Computed values

revPBE run on dimorphite (As4S3) (space group Pnma) (remark: it relaxed far from the starting structure) finished: atomic volume = 64 Å³/atom; vs experiment: volume = 26.08 Å³/atom (diffraction)
BLYP run on LiZnP (lithium zinc phosphide) (space group F-43m) finished: atomic volume = 17 Å³/atom; vs experiment: volume = 16.08 Å³/atom (diffraction)
optB88-vdW run on CdP4 (cadmium tetraphosphide) (space group P21/c) finished: atomic volume = 21 Å³/atom; vs experiment: volume = 20.67 Å³/atom (diffraction)
r²SCAN run on Lu1 Pr1 Se3 (space group Cmcm) finished: atomic volume = 26 Å³/atom; vs experiment: volume = 25.67 Å³/atom (193 K, diffraction)
r2SCAN0 run on Ni5 Pr1 (space group P6/mmm) finished: atomic volume = 15 Å³/atom; vs experiment: volume = 14.17 Å³/atom (diffraction)
r2SCAN+D3 run on As2 Eu1 In2 (space group P63/mmc) finished: atomic volume = 27 Å³/atom; vs experiment: volume = 27.42 Å³/atom (90 K, diffraction)
revPBE+D3 run on CdCl2-type nickel diiodide (remark: D3 may have made this false) finished: atomic volume = 27 Å³/atom
r2SCAN+D4 run on argyrodite Ag8GeS6 finished: atomic volume = 20 Å³/atom; vs experiment: volume = 19.99 Å³/atom (diffraction)
optB86b-vdW run on LiSrBO3 (space group P21/c) finished: atomic volume = 12 Å³/atom; vs experiment: volume = 11.64 Å³/atom (diffraction)
BEEF-vdW run on CoGa2O4 (cobalt gallate) (space group Imma) finished: atomic volume = 11 Å³/atom
vdW-DF-cx run on B1 Bi3 O9 Te1 (space group P63) finished: atomic volume = 14 Å³/atom; vs experiment: volume = 13.97 Å³/atom (293 K, diffraction)
r2SCAN+D4 run on GaP (gallium(III) phosphide) finished: atomic volume = 20 Å³/atom; vs experiment: volume = 20.24 Å³/atom (diffraction)
vdW-DF-cx run on CsCl-type TmAu (space group Pm-3m) finished: atomic volume = 21 Å³/atom; vs experiment: volume = 21.73 Å³/atom (diffraction)
BLYP run on Ba3 Se7 Th1 (space group Imm2) finished: atomic volume = 34 Å³/atom
r2SCAN+D3 run on zircon-type holmium orthovanadate finished: atomic volume = 13 Å³/atom; vs experiment: volume = 13.30 Å³/atom (diffraction)
HSE run on hexagonal manganese arsenide finished: atomic volume = 19 Å³/atom; vs experiment: MnAs (Pnma): volume = 16.73 Å³/atom (diffraction)
PBE0 run on A15 Cr3Ga finished: atomic volume = 15 Å³/atom; vs experiment: volume = 12.58 Å³/atom (diffraction)
r2SCAN+rVV10 run on Bi2 Ga4 O9 (space group Pbam) finished: atomic volume = 13 Å³/atom; vs experiment: volume = 12.27 Å³/atom (293 K, diffraction)
rVV10 run on B2 ruthenium aluminide finished: atomic volume = 14 Å³/atom; vs experiment: volume = 13.39 Å³/atom (diffraction)
r²SCAN run on LuFe2O4 (space group R-3m) finished: atomic volume = 12 Å³/atom; vs experiment: volume = 12.34 Å³/atom (diffraction)
BEEF-vdW run on rhombohedral Bi2Se3 (space group R-3m) finished: atomic volume = 32 Å³/atom; vs experiment: volume = 28.38 Å³/atom (diffraction)
OFR2 run on kalininite (zinc thiochromite) finished: atomic volume = 17 Å³/atom; vs experiment: volume = 17.78 Å³/atom (diffraction)
r²SCAN run on matlockite-type bismuthyl chloride finished: atomic volume = 19 Å³/atom; vs experiment: volume = 18.59 Å³/atom (diffraction)
PBE0 run on Tl2Te (space group C2/c) finished: atomic volume = 35 Å³/atom; vs experiment: volume = 32.68 Å³/atom (293 K, diffraction)
OFR2 run on Tl3AsSe3 (thallium arsenic selenide) (space group R3m) finished: atomic volume = 28 Å³/atom; vs experiment: volume = 28.50 Å³/atom (diffraction)
RPBE run on pyrite-type zinc disulfide finished: atomic volume = 19 Å³/atom
GGA-PBE run on chiolite (Na5Al3F14) finished: atomic volume = 12 Å³/atom; vs experiment: volume = 11.63 Å³/atom (diffraction)
GGA-PBEsol run on rock salt lithium chloride finished: atomic volume = 16 Å³/atom; vs experiment: volume = 17.00 Å³/atom (diffraction)
vdW-DF-cx run on C14 ScOs2 finished: atomic volume = 16 Å³/atom
RPBE run on FeAl2O4 (space group Fd-3m) finished: atomic volume = 10 Å³/atom; vs experiment: volume = 9.69 Å³/atom (diffraction)
vdW-DF3-opt2 run on PtPb (space group P63/mmc) finished: atomic volume = 23 Å³/atom; vs experiment: volume = 21.49 Å³/atom (diffraction)
BEEF-vdW run on L12 YPt3 finished: atomic volume = 18 Å³/atom; vs experiment: volume = 16.93 Å³/atom (diffraction)